DFT results

At the GGA-PBEsol level, a 2D sheet of LuYCl$_6$ (in-plane ε$_{xx}$ = ε$_{yy}$ = +1.5%) shows a valence band maximum below the vacuum level of 8.31 eV.
According to GGA-PBEsol, wurtzite CdSe (P63mc) (-1.6% biaxial strain in the (0001) plane) has a strain perpendicular to the (0001) plane of 1.473 %.
According to GGA-PBEsol, CaCsH$_3$ (Pm$\bar{3}$m, No. 221) (remark: without LO-TO splitting) has a highest optical phonon frequency at Γ of 1048 cm-1.
At the GGA-PBEsol level, Ba3CaSi8 (Cmmm) shows a density of states N(E) averaged over approximately E$_F$ ± 0.4 eV of 0.506 states/eV per atom.
At the GGA-PBE level, Sn$_8$AuPd (C222, No. 21) (-1.6% uniaxial strain parallel to [010]) shows a density of states N(E) averaged over approximately E$_F$ ± 0.2 eV of 0.361 states/eV per atom.
According to GGA-PBE, NiFe (R-3m) (+1.6% biaxial strain in the (0001) plane) has a density of states N(E) averaged over approximately E$_F$ ± 0.2 eV of 0.986 states/eV per atom, an average v$_F$ of 3.247 10⁵ m/s, a DOS spin polarization near E$_F$ of -66.83 %, a highest spin magnetic moment among all atomic sites of 2.612 μ_B and an average in-plane stress (σ$_{xx}$ + σ$_{yy}$)/2 (tensile > 0) of 5.401 GPa. As measured, unstrained Fe0.5Ni0.5 (alloy, Fm-3m) has an ordered moment of 2.6 μB (for Fe, neutron diffraction and magnetometry).
According to r²SCAN, Nb3TaO8 (C222) (-2% biaxial strain in the (100) plane) has an atomic volume of 11.7 Å3/atom.
According to GGA-PBE, ScGa$_3$O$_6$ (R3, No. 146) (remark: without LO-TO splitting) has a highest optical phonon frequency at Γ of 638 cm-1.
According to vdW-DF-C09, TiSi4C5 (I-4m2) has a hole effective mass m$_h$* harmonically averaged over directions of 0.621 m_0.
According to GGA-PBEsol, AuCu3-type Ga$_3$Lu has a lowest zone-center optical phonon frequency (negative if imaginary) of 96.15 cm-1.
According to optB88-vdW, Cr$_2$Cs$_4$S$_5$ (Cm, No. 8) (remark: doubtful: it includes the strain energy of another functional's geometry) has an E$_{form}$ of -1.01 eV atom⁻¹.
At the GGA-PBEsol level, TiZrPb$_2$O$_6$ (Amm2, No. 38) shows a hole effective mass m$_h$* harmonically averaged over directions of 0.549 m_0.
At the PET-OMAD-S (machine-learned potential) level, ilmenite-type ZnGeO3 (R-3) shows an atomic volume of 9.9 Å3/atom.
At the rev-vdW-DF2 level, a 2D sheet of Ge$_2$MnSe$_4$ shows an E$_{vac}$ − E$_F$ of 5.30 eV.
According to PET-OMat-S (machine-learned potential), trigonal Bi$_2$Mg$_3$ has a bulk modulus B of 39 GPa. In the lab, it shows a bulk modulus of 38.4 GPa (resonant ultrasound spectroscopy).
At the PET-OMat-S (machine-learned potential) level, VTi$_2$Hf$_2$Si$_3$ (Pm, No. 6) (biaxial ε$_∥$ = -0.75%, (010) plane) shows an atomic volume of 16.4 Å3/atom.
According to PBE+U, ilmenite-type SnCoO$_3$ has an E$_{form}$ of -1.75 eV atom⁻¹.
According to GGA-PBEsol, ZnS (P3m1, No. 156) (-2.4% uniaxial strain parallel to [0001]) has an atomic volume of 19.0 Å3/atom. Experiment gives unstrained ZnS (10-layer polytype, P63mc) a volume of 19.76 Å³/atom (diffraction).
According to GGA-PBEsol, AlGa$_2$P$_3$ (Cm, No. 8) has an E$_{form}$ of -0.46 eV atom⁻¹.
According to GGA-PBEsol, Ni$_9$PtFe$_2$ (P4/mmm, No. 123) (biaxial ε$_∥$ = +2%, (001) plane) has a strain perpendicular to the (001) plane of -2.377 %.
At the GGA-PBEsol level, Ge$_5$Si (P3m1, No. 156) (biaxial ε$_∥$ = +1%, (0001) plane) shows an energy relative to the unstrained structure of 2.330 meV atom⁻¹ and an average in-plane stress (σ$_{xx}$ + σ$_{yy}$)/2 (tensile > 0) of 1.671 GPa.
At the GGA-PBE level, InScN$_2$ (R$\bar{3}$m, No. 166) shows a computed band gap E$_g$ of 1.83 eV.
According to r²SCAN, BiAg$_2$ (P6/mmm, No. 191) has an E$_{form}$ of 0.20 eV atom⁻¹.
At the GGA-PBE level, Sr2LaRuO6 (R-3) shows a highest spin magnetic moment among all atomic sites of 2.007 μ_B.